{"formula": "orthorhombic NaB9As2P8", "sg": "C222, #21", "xc": "PBEsol", "volumetric mass density [g/cm³]": 3.35, "energy relative to competing phases [meV atom⁻¹]": 27}
{"formula": "CuAu-ordered AgInSe2", "sg": "P-4m2, #115", "xc": "HSE06", "calculated band gap [eV]": 0.7, "measured": "AgInSe2 (chalcopyrite, I-42d): band gap = 1.24 eV (direct)"}
{"formula": "trigonal Sr2Ni2Zn", "sg": "P-3m1, #164", "xc": "r2SCAN+rVV10", "average surface energy γ_avg of the Wulff particle [J/m^2]": 0.69, "fraction of the Wulff shape covered by the predominant {hkl} family [%]": 45, "flatness of the equilibrium crystal shape": 2.09, "crystal elongation from the Wulff construction": 1, "sphericity of the equilibrium crystal shape": 0.85, "energy of formation of a 5 nm nanocrystal [eV/atom]": 0.023}
{"formula": "orthorhombic BaIn2O4 (110)", "sg": "Pnma, #62", "xc": "r2SCAN", "surface energy σ [J/m^2]": 1.1}
{"formula": "Ge3SbAs2", "sg": "C2/m", "xc": "r2SCAN+rVV10", "volumetric mass density [g/cm³]": 5.39, "energy relative to competing phases [meV atom⁻¹]": 37, "cohesive energy per atom [eV/atom]": 3.52}
{"formula": "TlTi6O4N4", "sg": "P-1", "xc": "r2SCAN", "shear modulus [GPa]": 45, "Young's modulus E [GPa]": 121}
{"formula": "trigonal MgAl28O42", "sg": "P3, #143", "xc": "G0W0 from r2SCAN", "calculated minimum direct band gap (G0W0+SOC) [eV]": 5.81, "lowest direct bandgap relative to the fundamental bandgap (one-shot GW with spin-orbit interaction) [eV]": 0.00}
{"formula": "tetragonal CrTaO4", "sg": "I4_1md, #109", "xc": "r2SCAN+U", "volumetric mass density [g/cm³]": 7.54, "energy relative to competing phases [meV atom⁻¹]": -21}
{"formula": "triclinic Rb12U5IBr36", "sg": "P-1, #2", "xc": "r2SCAN+U", "average volume per atom [Å3/atom]": 39}
{"formula": "orthorhombic LiSi3CN3", "sg": "Cmc2_1, #36", "xc": "a calculation of effective masses (r2SCAN on HSE06's structure, without spin-orbit coupling)", "energy separation between the CBM and the opposite-spin conduction band edge [eV]": 0.00, "energy separation to the next conduction band at the CBM [eV]": 0.40, "closest approach in energy of the top valence band to the next lower band around the VBM [eV]": 0.00, "hole effective mass in the lightest direction [m0]": 1.53, "mh* along the heaviest direction [m0]": 5.82, "depth of the highest opposite-spin valence state below the valence band maximum [eV]": 0.00}
{"formula": "V3W13SnBi", "sg": "I4mm", "xc": "r2SCAN", "volumetric mass density [g/cm³]": 15.63, "cohesive energy per atom [eV/atom]": 6.83, "N(EF) [per eV per atom]": 0.376}
{"formula": "monoclinic BaZr4N6", "sg": "C2/c, #15", "xc": "r2SCAN", "heat of formation [eV/atom]": -1.7}
{"formula": "monoclinic Cu2Au5 (201)", "sg": "C2/c, #15", "xc": "r2SCAN", "work function [eV]": 5.1}
{"formula": "orthorhombic Y5Ga4", "sg": "Pnma, #62", "xc": "r2SCAN", "bulk modulus B0 [GPa]": 66}
{"formula": "RbAgRh2S4", "sg": "P-3m1", "xc": "HSE06", "heat of formation [eV/atom]": -0.7}
{"formula": "orthorhombic Zr2Si3S (010)", "sg": "Cmcm, #63", "xc": "r2SCAN", "remark": "on (010), next to S and Zr", "r2SCAN H2(g) dissociative chemisorption barrier [eV]": 1.67, "energy of the H2 dissociation transition state with the r2SCAN functional [eV]": 1.67, "energy of dissociatively adsorbed H2 with adjacent fragments, using the r²SCAN functional [eV]": 1.44}
{"formula": "CaMgAlPN4", "sg": "Pc", "xc": "r2SCAN", "average volume per atom [Å3/atom]": 12}
{"formula": "orthorhombic In3PS3", "sg": "Pmn2_1, #31", "xc": "a search for surface states (r2SCAN+rVV10)", "remark": "may differ on a face or cut of like energy", "calculated energy depth to which empty surface states extend into the bandgap [eV]": 0.00, "calculated extent of occupied surface states into the band gap [eV]": 0.00, "calculated part of the energy gap Eg taken up by surface states [eV]": 0.00}
{"formula": "tetragonal ScSbO4", "sg": "I4_1md, #109", "xc": "the study of doping limits (r2SCAN, against HSE06's band edges)", "lowest Fermi level attainable by p-type doping, referenced to the VBM [eV]": 1.94, "upper limit of the Fermi level under n-type doping, measured down from the CBM [eV]": -0.17}
{"formula": "rhombohedral Bi2Ge3Te6", "sg": "R-3m, #166", "xc": "r2SCAN+rVV10", "average volume per atom [Å3/atom]": 30, "measured": "Bi2Ge3Te6 (R3m): volume = 28.37 Å³/atom (diffraction)"}
{"formula": "BaSnSb2", "sg": "I4/mcm", "xc": "r2SCAN+rVV10", "bulk modulus B0 [GPa]": 36}
{"formula": "rhombohedral Mg4Zn4As2Te3Se2", "sg": "R3m, #160", "xc": "r2SCAN+rVV10", "bulk modulus B0 [GPa]": 46}
{"formula": "hexagonal SrPd2Sn (11-24)", "sg": "P6_3/mmc, #194", "xc": "r2SCAN", "surface energy σ [J/m^2]": 0.9}
{"formula": "tetragonal Zr3As", "sg": "P4_2/n, #86", "xc": "r2SCAN", "volumetric mass density [g/cm³]": 6.97, "energy relative to competing phases [meV atom⁻¹]": -48, "cohesive energy per atom [eV/atom]": 5.82, "N(EF) [per eV per atom]": 0.68}
{"formula": "triclinic Ti9N7 (1-10)", "sg": "P-1, #2", "xc": "r2SCAN", "surface energy σ [J/m^2]": 2.2}
{"formula": "Ta4WReB4", "sg": "P4/m", "xc": "r2SCAN", "average volume per atom [Å3/atom]": 12}
{"formula": "triclinic CuFe2Mo3O12", "sg": "P-1, #2", "xc": "r2SCAN+U", "shear modulus [GPa]": 22, "Young's modulus E [GPa]": 56}
{"formula": "TiV5W3Ag", "sg": "Pmma", "case": "(001) surface", "xc": "r2SCAN", "work function [eV]": 4.1}
{"formula": "tetragonal BiAuCl4", "sg": "P4_122, #91", "xc": "r2SCAN", "average volume per atom [Å3/atom]": 35}
{"formula": "hexagonal RePt", "sg": "P-6m2, #187", "xc": "r2SCAN", "net spin moment [μ_B/atom]": 0.0}
{"formula": "Sc2C", "sg": "R-3m", "xc": "r2SCAN", "heat of formation [eV/atom]": -0.6}
{"formula": "rhombohedral KNdTe2", "sg": "R-3m, #166", "xc": "the study of doping limits (r2SCAN, against HSE06's band edges)", "lowest Fermi level attainable by p-type doping, referenced to the VBM [eV]": -0.05, "upper limit of the Fermi level under n-type doping, measured down from the CBM [eV]": -0.63}